Calculations on Cr1 O8 Rb3 [I$\bar{4}$2m] with r²SCAN yield an atomic volume of 16 Å3/atom. With r2SCAN+D3(BJ), we obtain for Se2 Ti1 [P6$_3$mc] (+1.6% isotropic strain within the (0001) plane) an out-of-plane strain normal to (0001) of -1.001 %. Calculations on GaVO4 [Cmmm] with r²SCAN yield an electron band mass of 0.82 m_e. With r²SCAN, we obtain for Nb11 Ta1 [Cmmm] (external pressure of 9 GPa) a D(E) averaged from about 0.4 eV below to about 0.4 eV above E$_F$ of 1.308 states/eV per atom. Calculations on C8H5ClN4 [P-1] (+1% biaxial strain in the (001) plane) with rVV10 yield a hole effective mass (harmonic mean over directions) of 2.151 m_e, a total energy per atom referenced to zero strain of 0.203 meV atom⁻¹ and a mean in-plane stress σ$_∥$ (positive = tensile) of 0.300 GPa. With PBEsol, we obtain for MgCdMn2Te4 [R3m] (remark: not the ground state; without LO-TO splitting) a highest Γ-point phonon frequency of 264 cm^-1. Calculations on B2 Ba1 Ga2 O7 [R32] with MACE-MPA-0 (machine-learned potential) yield an atomic volume of 16 Å3/atom. In experiments on B2 Ba1 Ga2 O7 (Cmcm), the volume is 12.36 Å³/atom (diffraction). Calculations on Ge2 Pt2 Se1 Te1 [P2$_1$] with r²SCAN yield a computed minimum direct band gap of 0.838 eV. Calculations on Ba2BiVN4 [P4mm] with SCAN yield a computed band gap of 0.0 eV. With SevenNet-l3i5 (machine-learned potential), we obtain for Ga1 Mn4 Pb3 [R3] (remark: without LO-TO splitting) a highest Γ-point phonon frequency of 220 cm^-1. With PBEsol, we obtain for ordered Ir$_2$Te$_{1.25}$S$_{1.75}$ [P1] (-2.4% isotropic strain within the (001) plane) a total energy per atom referenced to zero strain of 22.60 meV atom⁻¹ and a mean in-plane stress σ$_∥$ (positive = tensile) of -8.345 GPa. Calculations on Cr1 Ge1 Ta1 [P$\bar{6}$2m] with PET-OMat-S (machine-learned potential) yield an isotropic shear modulus μ (Hill approximation) of 101.3 GPa, an aggregate Young's modulus Y (VRH) of 261.5 GPa, a second-order elastic constant C$_{11}$ of 341.6 GPa, a second-order elastic constant C$_{12}$ of 138.3 GPa, a second-order elastic constant C$_{13}$ of 163.3 GPa and a second-order elastic constant C$_{33}$ of 263.8 GPa. Calculations on C$_{28}$H$_{14}$I$_2$N$_4$ [P$\bar{1}$] with rVV10 (remark: without LO-TO splitting) yield a highest Γ-point phonon frequency of 3117 cm^-1. Calculations on I3 Mn1 [P6$_3$/mcm] with PBEsol+DMFT yield a largest screened d-shell local moment in the paramagnetic phase of 4.355 Bohr magnetons and a largest unscreened (instantaneous) d-shell local moment of 4.442 Bohr magnetons. Calculations on Cl1 Fe1 S1 [C2/m] with LDA yield a computed band gap of 0.0 eV. With HSE06, we obtain for Mn1 O6 Ra1 W1 [P312] (external pressure of 6 GPa) a net magnetic moment μ of 0.3 μB/atom. Calculations on Al4B3P3As4 [R3m] (+0.75% uniaxial strain along [0001]) with r²SCAN yield an atomic volume of 18 Å3/atom. Calculations on Co2 Ni2 Pd1 Pt5 [P2/m] with SevenNet-0 (machine-learned potential) yield an isotropic shear modulus μ (Hill approximation) of 67.25 GPa, an aggregate Young's modulus Y (VRH) of 182.6 GPa, a ν$_{VRH}$ of 0.358, a longitudinal sound velocity v$_l$ (polycrystalline) of 4.393 km/s, a transverse acoustic velocity v$_T$ in polycrystalline form of 2.067 km/s and a θ$_D$ from elastic constants of 288.1 K. Calculations on Co1 Sc5 [C2/m] (+1% isotropic strain within the (001) plane) with r²SCAN yield an a of 11.20 angstrom, a cell length b of 3.310 angstrom, a c-axis length of 7.629 angstrom, a mass density of 3.593 g/cm3, an average distance from each atom to its closest neighbor of 2.776 angstrom and a shortest Co–neighbor distance in the first coordination shell of 2.633 angstrom. With vdW-DF, we obtain for Zr2NiSi2 [Immm] a computed band gap of 0.0 eV. Calculations on Ga2 S1 Se3 Tl2 [Fmm2] with r²SCAN yield a mass density of 6.508 g/cm3, an average distance from each atom to its closest neighbor of 2.580 angstrom, an a of 6.396 angstrom, a cell length b of 11.38 angstrom, a c-axis length of 11.46 angstrom and a Tl-site bond length averaged over the 10 nearest neighbours of 3.391 angstrom. Calculations on Pb4 Se2 Sn1 Te3 [R3m] with r²SCAN yield a ΔE$_f$ of -0.5 eV per atom. With PBEsol, we obtain for Al1 Mg2 N4 Sb1 [Pmn2$_1$] (+1.5% uniaxial deformation along [001]) an electron band mass of 0.22 m_e. With HSE06, we obtain for Cu2 Mg1 Se4 Si1 [Pmn2$_1$] (+1% strain along [010], no Poisson relaxation) a computed minimum direct band gap of 2.112 eV.